| Compound | Symmetry | Functional | Result | measured |
|---|---|---|---|---|
| CsCl-type IrGa | - | DFT (PBE) | volume 14.3 Å³ per atom | volume = 13.55 Å³/atom (diffraction) |
| orthorhombic Cu2 Fr1 S4 V1 | Ama2 | r2SCAN+rVV10 | magnetic moment 0.00 μ_B/atom | - |